Computed values

TASK run on In2TaPO8 (Cmmm), at 6 GPa finished: theoretical bandgap energy = 2.70 eV
HSE06 run on Hf2FeIr3 (Cmmm), +1.5% uniaxial strain along [001], other dimensions held finished: theoretical bandgap energy = 0.00 eV
TPSS run on yttrium nickel palladium arsenide Y2NiPdAs2 (Pmc2_1), uniaxially strained by +1.6% along [010] finished: theoretical bandgap energy = 0.00 eV
PBEsol run on Sr2Ag2MnO2Se2 (I4/mmm) finished: theoretical bandgap energy = 0.00 eV
r2SCAN+D3(BJ) run on C3H6N6O5 (P21/c), at 3 GPa finished: theoretical bandgap energy = 2.10 eV
LAK run on calcium rhodium oxide Ca2RhO4 (I4/mmm) finished: theoretical bandgap energy = 0.00 eV
HSEsol run on TiGeO4 (P21/c) finished: theoretical bandgap energy = 3.08 eV
LAK run on C26H10F2N4S2 (P-1) finished: theoretical bandgap energy = 0.51 eV
HSE06+D3 run on yttrium aluminum chloride YAlCl6 (C2), +2% equibiaxial strain in (001) finished: theoretical bandgap energy = 5.85 eV
PBEsol run on iron ruthenium oxide FeRuO4 (I4_1md), lattice parameters set to FeSbO4 values (remark: doubtful) finished: theoretical bandgap energy = 0.00 eV
SOGGA run on tin telluride Sn2Te3 (P1) finished: theoretical bandgap energy = 0.18 eV
HSE12 run on Ga4NP2As (Cm), uniaxially strained by +3% along [001] finished: theoretical bandgap energy = 0.48 eV
HSE03 run on Hf3Zr2MnGaSb2 (Amm2), antiferromagnetic order between adjacent (001) planes finished: theoretical bandgap energy = 0.00 eV
MGGAC run on SeBr3 (Cm), at 1 GPa finished: theoretical bandgap energy = 1.83 eV
HISS run on barium niobium antimonide BaNbSb2 (R-3m) finished: theoretical bandgap energy = 0.00 eV
HSE06 run on W2MoCo2Ni7 (C2/m) finished: theoretical bandgap energy = 0.00 eV
HSE06 run on Al3BAs3Sb (Amm2), uniaxially strained by -1% along [001] finished: theoretical bandgap energy = 1.42 eV
TPSSh run on barium zinc arsenide BaZn2As2 (P-3m1), -1% equibiaxial strain in (0001) finished: theoretical bandgap energy = 0.93 eV [lab value: unstrained BaZn2As2 (tetragonal ThCr2Si2-type (beta), I4/mmm): band gap = 0.23 eV (ceramic, four-probe dc conductivity)]
HSE06 run on zirconium aluminum nitride Zr3AlN (Cmcm), under biaxial strain of +1.6% in the (010) plane, other dimensions fixed finished: theoretical bandgap energy = 0.00 eV
PBEsol run on VCuSn2 (P4/mmm) (remark: not the ground state; doubtful) finished: theoretical bandgap energy = 0.00 eV
HSE06+D3(BJ) run on titanium platinum selenide TiPtSe4 (P-3m1), lattice parameters set to TiPtS4 values finished: theoretical bandgap energy = 0.00 eV
HSE06 run on In4Ga2Sb3As3 (P-4m2) finished: theoretical bandgap energy = 0.16 eV
rev-vdW-DF2 run on InSb2Se4 (C2/m), C2/m site ordering, fraction of unlike pairs = 47% finished: theoretical bandgap energy = 0.00 eV
mBEEF run on HgGa4As4Se (R3m) finished: theoretical bandgap energy = 0.42 eV
HSE06 run on Mg2Cd3SeTe4 (Cm) finished: theoretical bandgap energy = 2.03 eV
r2SCAN run on Pt2NiPdSe8 (P-1), on the lattice of Pt2NiPdS8 finished: theoretical bandgap energy = 0.00 eV
LAK run on Hf2ZrSiO8 (P-42m), lattice parameters set to Hf2ZrTiO8 values finished: theoretical bandgap energy = 4.16 eV
r2SCAN run on intermetallic Ti6MnCo (Cmmm) finished: theoretical bandgap energy = 0.00 eV
r2SCAN+rVV10 run on elemental rhodium (R-3m), pressure: 6 GPa finished: theoretical bandgap energy = 0.00 eV [lab value: Rh (Fm-3m) at ambient pressure: band gap = 0 eV (a metal, no gap)]
r2SCAN run on intermetallic HfTiAu8Zn6 (Cmmm), uniaxially strained by +1.2% along [100] finished: theoretical bandgap energy = 0.00 eV
WC run on intermetallic ZrVCu2Ga4 (P4mm) finished: theoretical bandgap energy = 0.00 eV
B1WC run on strontium bismuth sulfide SrBi2S4 (R-3m) finished: theoretical bandgap energy = 1.86 eV